First-principles data

We ran PBEsol on monoclinic Zn2NiO3 in #8 (remark: not the ground state) and found that its heat of formation is -1.09 eV/atom.

We ran PBEsol on Li2BiGaO4 in P-3m1 and found that its heat of formation is -1.48 eV/atom.

When LT-PtTiGe is calculated with LDA (remark: doubtful: it includes the strain energy of another functional's geometry), the heat of formation is -0.88 eV/atom.

We ran r2SCAN+SOC on trigonal Nb2V3HfN6 in #156 (remark: doubtful: it includes the strain energy of another functional's geometry) and found that its heat of formation is -1.21 eV/atom.

When tetragonal PdIrSr2O6 in #87 is calculated with optB88-vdW (remark: doubtful: it includes the strain energy of another functional's geometry), the heat of formation is -1.87 eV/atom.

When orthorhombic GaIn2P3 in #20 is calculated with MACE-MPA-0 (machine-learned potential), the heat of formation is -0.29 eV/atom.

When orthorhombic hafnium silicate in #65 is calculated with RPBE (remark: doubtful: it includes the strain energy of another functional's geometry), the heat of formation is -2.59 eV/atom. Measurements on HfSiO4 (hafnon (zircon structure), I41/amd) find a formation enthalpy of -2050.6 kJ/mol, or -3.5422 eV/atom (298 K, drop solution calorimetry).

When orthorhombic TiMnSe2Br2 in #25 is calculated with PBE+D2 (remark: doubtful: it includes the strain energy of another functional's geometry), the heat of formation is -0.98 eV/atom.

We ran LDA on tetragonal Co2Fe3Pt3 in #115 (remark: doubtful: it includes the strain energy of another functional's geometry) and found that its heat of formation is -0.04 eV/atom.

When Ni2AuGe in Fm-3m is calculated with BLYP, the heat of formation is 0.06 eV/atom.

We ran PBEsol on orthorhombic AsTe2I in #51 and found that its heat of formation is -0.07 eV/atom.

We ran PBEsol on orthorhombic AsTaS4 in #65 and found that its heat of formation is -0.45 eV/atom.

We ran PBE+U on orthorhombic CrNaKF5 in #63 and found that its heat of formation is -3.00 eV/atom.

When Ti3MoSi3Ge in Pm is calculated with PET-MAD-S 1.6 (machine-learned potential), the heat of formation is -0.41 eV/atom.

We ran PBE+U on GdPr3Co8P8 in P4/mmm and found that its heat of formation is -0.98 eV/atom.

We ran PET-OMat-S (machine-learned potential) on AuAgCd2 in Fm-3m and found that its heat of formation is -0.14 eV/atom.

We ran PBE on cubic Pb2ScSbO6 in #225 and found that its heat of formation is -1.83 eV/atom.

We ran PBEsol on rhombohedral Al3ScO6 in #146 and found that its heat of formation is -3.19 eV/atom.

We ran PBE+D3 on triclinic AgHZnP2O7 in #2 (remark: doubtful: it includes the strain energy of another functional's geometry) and found that its heat of formation is -1.73 eV/atom.

We ran PBEsol on PtAl4 in I4/m and found that its heat of formation is -0.38 eV/atom.

We ran SevenNet-l3i5+D3(BJ) (machine-learned potential) on tetragonal strontium hafnate in #99 (remark: doubtful) and found that its heat of formation is -3.46 eV/atom. As measured, SrHfO3 (Pnma) has a formation enthalpy of -426.26 kcal/mol (298 K).

We ran SevenNet-l3i5 (machine-learned potential) on Mg3HfSn2O9 in P4/mmm and found that its heat of formation is -1.85 eV/atom.

When orthorhombic BiSn2Ni6Sb in #25 is calculated with LDA (remark: doubtful: it includes the strain energy of another functional's geometry), the heat of formation is -0.12 eV/atom.

We ran PET-OMat-S (machine-learned potential) on tetragonal FePb2N2 in #139 (remark: doubtful: it includes the strain energy of another functional's geometry) and found that its heat of formation is 0.61 eV/atom.

When monoclinic yttrium tantalate in #13 is calculated with PBE (remark: doubtful: it includes the strain energy of another functional's geometry), the heat of formation is -3.29 eV/atom. As measured, YTaO4 (P2/c) has a formation enthalpy of -2067 kJ/mol, or -3.571 eV/atom (M' monoclinic, powder, 298 K, oxide melt solution calorimetry with literature oxide enthalpies).

We ran PBE+rVV10L on MnGa4 in Im-3m and found that its heat of formation is -0.19 eV/atom.

When tetragonal PbHfSr2O6 in #87 is calculated with PBEsol, the heat of formation is -2.65 eV/atom.

When orthorhombic C3Hf3N8 in #44 is calculated with LDA (remark: doubtful: it includes the strain energy of another functional's geometry), the heat of formation is -0.45 eV/atom.

When Sr2ZrRuO6 in P4/mmm is calculated with MACE-MPA-0 (machine-learned potential) (remark: not the ground state), the heat of formation is -2.62 eV/atom.

We ran SevenNet-l3i5 (machine-learned potential) on orthorhombic W3V2Ta in #65 and found that its heat of formation is -0.11 eV/atom.

When trigonal AlGaAsSb in #156 is calculated with MACE-MPA-0 (machine-learned potential), the heat of formation is -0.27 eV/atom.

When trigonal Ga4TeSeS2 in #156 is calculated with r2SCAN (remark: doubtful: it includes the strain energy of another functional's geometry), the heat of formation is -0.61 eV/atom.